SrAu3Ni2 [No. 191]
functional: MS1
volume: 18 Å³/atom

Mn2RuAuSb2 [No. 115], uniaxial strain ε = +1% along [110]
functional: DFT (r2SCAN)
volume: 20 Å³/atom

K2HgSiTe4 [I-42m]
functional: SOGGA
volume: 31 Å³/atom

Ni3Al3Si [No. 166]
functional: DFT (r2SCAN)
volume: 13 Å³/atom

HfZr2SiC4 [P3m1], at 10 GPa
functional: DFT (PBEsol)
volume: 14 Å³/atom

PuGa2 [No. 191], (11-20) plane strained biaxially by +1.5%
functional: DFT (PBEsol)
volume: 20 Å³/atom

MgZr3N4 [Pm-3m]
functional: PET-OMat-S (machine-learned potential)
volume: 12 Å³/atom

BePb2SnTe4 [P2/m]
functional: DFT (r2SCAN)
volume: 30 Å³/atom

In6Ga2N [No. 225]
functional: hybrid DFT (HSE06)
volume: 23 Å³/atom

BaZnSb2 [P4/nmm], +1.6% biaxial strain in the (001) plane
functional: hybrid DFT (HSE06)
volume: 31 Å³/atom

Hg2SeTe [No. 115], P-4m2 ordered phase, 67% dissimilar pairs
functional: Stillinger-Weber (force field)
volume: 31 Å³/atom

BaRhSbO6 [No. 163]
functional: DFT (r2SCAN)
volume: 15 Å³/atom

MgHg2Zn3Te6 [No. 25], P = 3 GPa
functional: PET-OMAD-S (machine-learned potential)
volume: 29 Å³/atom

full-Heusler HfNi2Sn [No. 225]
functional: CHGNet 0.3.0 (machine-learned potential)
volume: 15 Å³/atom
observed: volume = 15.19 Å³/atom (diffraction)

LaHgGa [No. 194]
functional: HISS
volume: 25 Å³/atom

La4AsSe3 [No. 166]
functional: DFT (PBEsol)
volume: 28 Å³/atom

Hf3Si3N8 [No. 146], (0001) plane strained biaxially by +3%
functional: MS2
volume: 12 Å³/atom

Fe2Si [No. 164], uniaxial strain ε = -0.8% along [0001]
functional: DFT (PBEsol)
volume: 10 Å³/atom

Zn3P2O8 [No. 2], uniaxial strain ε = -2.25% along [010]
functional: DFT (r2SCAN)
volume: 11 Å³/atom
observed: unstrained Zn3P2O8 (C2/c): volume = 12.80 Å³/atom (diffraction)

Ga2Te5 [No. 87], uniaxial strain ε = +1% along [100]
functional: hybrid DFT (HSE06)
volume: 33 Å³/atom

CI3F3Si [No. 12], P = 1.5 GPa
functional: r2SCAN+D3(BJ)+SOC
volume: 25 Å³/atom

Ca2MgPt4Ge3 [No. 115], (110) plane strained biaxially by -2%
functional: PET-OMat-S (machine-learned potential)
volume: 19 Å³/atom

Hg4P6N12S [I-43m]
functional: PET-OMat-S (machine-learned potential)
volume: 14 Å³/atom

Y2BiO2 [No. 139]
functional: WC
volume: 20 Å³/atom